With LDA, we obtain for orthorhombic MnNa₂F₄ in Fmmm an effective mass of electrons of 0.56 m0. Calculations on γ-TiAl in P4/mmm (+1.5% uniaxial strain along [110]) with r²SCAN yield a unit-cell parameter a of 2.830 Å, a lattice constant c of 4.035 Å, a crystallographic density Dx of 3.847 g cm⁻³, a mean nearest-neighbour distance of 2.828 Å, a distance from titanium to the closest atom in its first coordination shell of 2.828 Å and a first-shell Ti bond distance (max.) of 2.855 Å. In the lab, TiAl (tetragonal P4/mmm) shows a = 2.831, c = 4.067 Å (phase in multiphase Ta-doped Ti-Al alloy, XRD Rietveld refinement). In the lab, unstrained TiAl (γ, tetragonal, P4/mmm) shows a density of 3.84 g/cm³. With SOGGA11-X, we obtain for Rb2SnH5F in I4mm a computed direct gap Eg,dir of 4.747 eV and a median energy of optical transitions of 10.44 eV. With HSE06, we obtain for hexagonal ScTe in P6₃/mmc (+2% biaxial strain parallel to (0001)) a volume per atom of 25.4 A^3/atom. In the lab, unstrained ScTe (P63/mmc) shows a volume of 24.71 Å³/atom (293 K, diffraction). With HSE06, we obtain for trigonal BiZn₂CdSb in P-3m1 (-1.5% biaxial (0001) strain at constant perpendicular cell length) a computed band-gap energy of 0.00 eV. With MACE-MPA-0 (machine-learned potential), we obtain for Nb2AlN in P63/mmc (+2.4% biaxial strain in the (10-10) plane) a volume per atom of 14.4 A^3/atom. With rev-vdW-DF2, we obtain for Hf2Zr2SSe7 in P3m1 (on the lattice of Hf2Ti2SSe7) a density of electronic states g(E) within roughly 0.4 eV on either side of the Fermi level of 0.149 states/eV per atom. With PBEsol, we obtain for Mn2CuGa in P4/mmm an orbital moment m_orb of the most strongly magnetic element of 0.011 Bohr magnetons. Calculations on a 2D sheet of SnCdSeTe with WC (remark: doubtful) yield an electron affinity χ of 4.56 eV. Calculations on tetragonal InLi₃ in I4/mmm with HSE12s yield a compression modulus of 25 GPa. With r²SCAN, we obtain for orthorhombic GaMnV₂ in Ama2 a density of electronic states g(E) within roughly 0.2 eV on either side of the Fermi level of 0.622 states/eV per atom. With HSE06, we obtain for orthorhombic ordered Al₀.₄Ga₀.₆As in Imm2 a volume per atom of 22.9 A^3/atom. With MS0, we obtain for orthorhombic AuPd₃Nb₆ in Amm2 a computed band-gap energy of 0.00 eV. With OFR2, we obtain for trigonal Al₃Ti₃CN₅ in P3m1 a density of electronic states g(E) within roughly 0.4 eV on either side of the Fermi level of 0.195 states/eV per atom. Calculations on triclinic Au₂VTa₃ in P1 with PBEsol yield a density of electronic states g(E) within roughly 0.2 eV on either side of the Fermi level of 0.725 states/eV per atom. Calculations on tetragonal MoTa₅Si₂ in P-4m2 with PBEsol yield a density of electronic states g(E) within roughly 0.2 eV on either side of the Fermi level of 0.864 states/eV per atom. Calculations on tetragonal SnGaLa₄Ge₄ in P4/m with SCAN (remark: doubtful: it includes the strain energy of another functional's geometry) yield an E_f of -0.86 eV/atom. With PBEsol, we obtain for orthorhombic Cr₅Ta₃ in Cmmm (uniaxial strain ∥ [010]: +3%, transverse dimensions constant) a density of electronic states g(E) within roughly 0.2 eV on either side of the Fermi level of 0.714 states/eV per atom, a strain energy per atom of 12.36 meV atom⁻¹ and an applied uniaxial stress (σ > 0 for tension) of 9.529 GPa. With r²SCAN+rVV10, we obtain for monoclinic Sn₃TiS₄Se₄ in Pm (under uniaxial strain of +3% in the [010] direction) a volume per atom of 24.4 A^3/atom. Calculations on tetragonal Pb₂TiSrO₆ in P4mm with MACE-MPA-0 (machine-learned potential) (remark: doubtful: it relaxed to a cell whose proportions differ from the given one's by over 8%) yield an E_f of -2.16 eV/atom. With MACE-MPA-0 (machine-learned potential), we obtain for rhombohedral InCuSi₂O₆ in R3 a min. optical phonon freq. at Γ (imag. as negative) of 99.67 cm-1. Calculations on rhombohedral Al₄Cu₂Co in R-3m with AM05 yield a density of electronic states g(E) within roughly 0.2 eV on either side of the Fermi level of 0.469 states/eV per atom, a spin polarization around the Fermi energy of -11.49 % and a maximum spin magnetic moment on a single atom of 0.605 Bohr magnetons. With r²SCAN+D3(BJ), we obtain for triclinic C₈H₂₆Al₂N₄ in P-1 a unit-cell parameter a of 6.061 Å, a b of 6.792 Å, a lattice constant c of 8.497 Å, a crystallographic density Dx of 1.181 g cm⁻³, a mean nearest-neighbour distance of 1.180 Å and a distance from aluminum to the closest atom in its first coordination shell of 1.589 Å. With r²SCAN, we obtain for tetragonal NiCo₂Fe₅ in I4/mmm (+2% biaxial (001) strain at constant perpendicular cell length) a mean nearest-neighbour distance of 2.495 Å, a distance from nickel to the closest atom in its first coordination shell of 2.495 Å and a first-shell Ni bond distance (max.) of 2.495 Å.